First-principles data

1. monoclinic ordered Hf0.5Ti0.5Ge0.5Si1.5 [C2]: r2SCAN meta-GGA lattice parameter a 4.963 Å, unit cell dimension b 8.508 Å, c 5.044 Å, lattice angle β of the conventional cell 119.4 °
2. trigonal La3YO6 [P3m1], N_O center (site 4 of 6), 1/18 substitution: DFT (PBEsol) lattice parameter a 3.859 Å, c 11.96 Å, mean distance between the dopant and its 4 nearest neighbours 2.348 Å, per-atom volume change ΔV/V0 0.620 %
3. monoclinic HfTaTe4 [P2/m]: rev-vdW-DF2 lattice parameter a 6.583 Å, unit cell dimension b 3.793 Å, c 6.743 Å, density ρ 8.579 g/cm3, mean nearest-neighbour (NN) spacing 2.827 Å, lattice angle β of the conventional cell 90.03 °
4. wurtzite CuCl [P6_3mc]: DFT (PBE) lattice parameter a 3.812 Å, c 6.317 Å, density ρ 4.137 g/cm3, mean nearest-neighbour (NN) spacing 2.328 Å, shortest nearest-neighbor distance 2.328 Å; vs experimental value: a = 3.91, c = 6.42 Å (wurtzite, 298 K); CuCl (nantokite, F-43m): density = 4.136 g/cm³ (298 K)
5. trigonal ordered ZnS0.625Se0.375 [P3m1], Cu_Zn center (site 8 of 8), 12.5% Cu doping: r2SCAN meta-GGA lattice parameter a 3.854 Å, mean distance between the dopant and its 4 nearest neighbours 2.353 Å, per-atom volume change ΔV/V0 -1.503 %
6. trigonal ordered PtS0.25Se0.75Te [P3m1], As_Te center (site 2 of 4), 8.33% As doping: PBE+D3(BJ) lattice parameter a 3.883 Å, c 19.45 Å, mean distance between the dopant and its 3 nearest neighbours 2.535 Å, per-atom volume change ΔV/V0 -0.938 %
7. cubic ordered CaTe0.75Se0.25 [Pm-3m], Y_Ca center (next to 2 Se and 4 Te), 1/16 substitution: DFT (PBEsol) lattice parameter a 6.178 Å, mean distance between the dopant and its 6 nearest neighbours 3.023 Å, per-atom volume change ΔV/V0 -1.010 %
8. trigonal W2Ti2C3Si [P-3m1]: r2SCAN meta-GGA lattice parameter a 3.079 Å, c 22.42 Å
9. theta-Al2Cu [I4/mcm]: DFT (PBE) lattice parameter a 6.064 Å, c 4.890 Å; vs experimental value: a = 6.07, c = 4.89 Å (khatyrkite, X-ray diffraction)
10. monoclinic PtNiGeSi [P2_1/m]: DFT (PBEsol) lattice parameter a 5.308 Å, unit cell dimension b 3.543 Å, c 5.992 Å, density ρ 10.45 g/cm3, mean nearest-neighbour (NN) spacing 2.361 Å, lattice angle β of the conventional cell 90.12 °
11. monoclinic InGa2As3 [Cm], Sn_Ga center (site 1 of 2), biaxially strained by +0.8% in the (10-10) plane ({211} in cubic notation), 25% replaced by tin: DFT (PBEsol) lattice parameter a 7.339 Å, unit cell dimension b 4.137 Å, c 10.17 Å, mean distance between the dopant and its 4 nearest neighbours 2.658 Å, per-atom volume change ΔV/V0 3.908 %
12. GeBiSbTe4, two-dimensional structure: DFT (PBEsol) lattice parameter a 4.218 Å, unit cell dimension b 7.315 Å, mean nearest-neighbour (NN) spacing 2.945 Å, thickness d from the bottommost to the topmost atom 11.03 Å, mean Ge–neighbor distance (3 nearest neighbors) 2.803 Å
13. triclinic In4Al2As3Sb3 [P1]: DFT (PBE) lattice parameter a 4.422 Å, unit cell dimension b 7.637 Å, c 11.69 Å
14. cubic Hf4CN3 [Pm-3m], Ge_C center, 1/4 substitution: r2SCAN meta-GGA lattice parameter a 4.598 Å, mean distance between the dopant and its 6 nearest neighbours 2.442 Å, per-atom volume change ΔV/V0 3.756 %
15. Hf2ZrS2Se4 [P3m1], Sb substituting for Se (site 3 of 4), 1 in 16: PBE+D3(BJ) lattice parameter a 3.675 Å, c 18.01 Å, mean distance between the dopant and its 3 nearest neighbours 2.913 Å, per-atom volume change ΔV/V0 0.068 %
16. monoclinic Ba2Ti6O13 [C2/m]: DFT (PBE) lattice parameter a 15.07 Å, unit cell dimension b 3.975 Å, c 9.180 Å, lattice angle β of the conventional cell 98.08 °
17. ZrCl [R-3m]: PBE+D3(BJ) lattice parameter a 3.402 Å, c 26.54 Å, density ρ 4.743 g/cm3, mean nearest-neighbour (NN) spacing 2.624 Å, mean layer spacing 8.846 Å; vs experimental value: a = 3.421, c = 26.693 Å (Guinier X-ray powder diffraction)
18. hexagonal Mg3Au [P6_3/mmc], Cu_Au center, 1/8 substitution: DFT (PBE) lattice parameter a 4.696 Å, c 8.518 Å, mean distance between the dopant and its 11 nearest neighbours 2.910 Å, per-atom volume change ΔV/V0 -0.545 %
19. WSiC2 [P63mc]: DFT (PBEsol) lattice parameter a 3.084 Å, c 11.22 Å
20. cubic AlAs, Sb_As center, 1/27 substitution: DFT (PBE) lattice parameter a 5.751 Å, mean distance between the dopant and its 4 nearest neighbours 2.622 Å, per-atom volume change ΔV/V0 0.977 %
21. orthorhombic W3Ti5Si6Ge2 [Pmm2], As_Si center (next to 2 Ge, 4 Si, 3 Ti and 3 W), 16.7% As doping: r2SCAN meta-GGA lattice parameter a 3.152 Å, unit cell dimension b 7.819 Å, c 9.885 Å, mean distance between the dopant and its 12 nearest neighbours 2.855 Å, per-atom volume change ΔV/V0 1.445 %
22. C15 ZrV2 [Fd-3m], Sc_Zr center, 1/8 substitution: r2SCAN meta-GGA lattice parameter a 7.363 Å, mean distance between the dopant and its 16 nearest neighbours 3.161 Å, per-atom volume change ΔV/V0 1.102 %
23. trigonal Ge2SbGaTe5 [P3m1], Bi_Sb center, 1/4 substitution: rev-vdW-DF2 lattice parameter a 4.210 Å, c 16.77 Å, mean distance between the dopant and its 6 nearest neighbours 3.145 Å, per-atom volume change ΔV/V0 0.733 %
24. hexagonal ordered Ge1.5Si1.5N4 [P-6], C_N center (next to 3 Ge), 1/16 substitution: DFT (PBE) lattice parameter a 7.941 Å, c 3.007 Å, mean distance between the dopant and its 3 nearest neighbours 1.904 Å, per-atom volume change ΔV/V0 1.138 %
25. AgCu, (001)-oriented film, ~9 Å thick: DFT (PBEsol) lattice parameter a 2.784 Å, unit cell dimension b 9.389 Å, mean nearest-neighbour (NN) spacing 2.556 Å, thickness d from the bottommost to the topmost atom 7.004 Å
26. trigonal ordered Si0.5Sn0.5 [P3m1], Sb_Sn center (site 1 of 3), 1/12 substitution: DFT (PBE) lattice parameter a 4.276 Å, c 10.61 Å, mean distance between the dopant and its 4 nearest neighbours 2.668 Å, per-atom volume change ΔV/V0 0.484 %
27. beta-ThCl4: r2SCAN meta-GGA lattice parameter a 8.540 Å, c 7.601 Å, density ρ 4.479 g/cm3, mean nearest-neighbour (NN) spacing 2.731 Å, shortest nearest-neighbor distance 2.731 Å; vs experimental value: a = 8.49 Å (β), density = 4.6 g/cm³ (ThCl4 type, body-centred tetragonal, X-ray density, X-ray diffraction)
28. Li7TaO6 [R3]: DFT (PBEsol) lattice parameter a 5.532 Å, c 14.56 Å
29. hexagonal InAl3C3 [P-6m2], N_C center (4-fold site), 8.33% N doping: DFT (PBEsol) lattice parameter a 3.385 Å, c 9.439 Å, mean distance between the dopant and its 4 nearest neighbours 2.028 Å, per-atom volume change ΔV/V0 -1.008 %
30. trigonal ordered InP0.5As0.5 [P3m1], Ge_In center (next to 1 As and 3 P), 5.56% Ge doping: DFT (PBEsol) lattice parameter a 4.227 Å, c 6.892 Å, mean distance between the dopant and its 4 nearest neighbours 2.460 Å, per-atom volume change ΔV/V0 -0.322 %
31. BaAu5 [P6/mmm]: r2SCAN meta-GGA lattice parameter a 5.882 Å, c 4.476 Å; vs experimental value: a = 5.69, c = 4.54 Å (CaZn5 type)
32. tetragonal TaAs [I4_1md], Sn_As center, 1/18 substitution: DFT (PBE) lattice parameter a 3.485 Å, c 11.75 Å, mean distance between the dopant and its 6 nearest neighbours 2.739 Å, per-atom volume change ΔV/V0 1.089 %